First-principles data

silver thallium oxide (AgTlO2) (R-3m, no. 166), +1.2% biaxial strain in the (11-20) plane
functional: LDA
volume: 16.0 Å³/atom

In3GaAl6As6Sb4 (C2), +1% uniaxial strain along [100]
functional: PET-OMAD-S (machine-learned potential)
volume: 27.0 Å³/atom

B2 MnPd, -2.4% biaxial strain in the (001) plane
functional: HSE
remark: not the ground state
volume: 15.6 Å³/atom
measured: unstrained MnPd (Pm-3m): volume 15.63 Å³/atom (diffraction)

niobium(II) oxide (NbO) (Pm-3m, no. 221), -0.75% uniaxial strain along [111]
functional: GGA-PBEsol
volume: 12.2 Å³/atom
measured: unstrained NbO (Pm-3m): volume 12.44 Å³/atom (diffraction)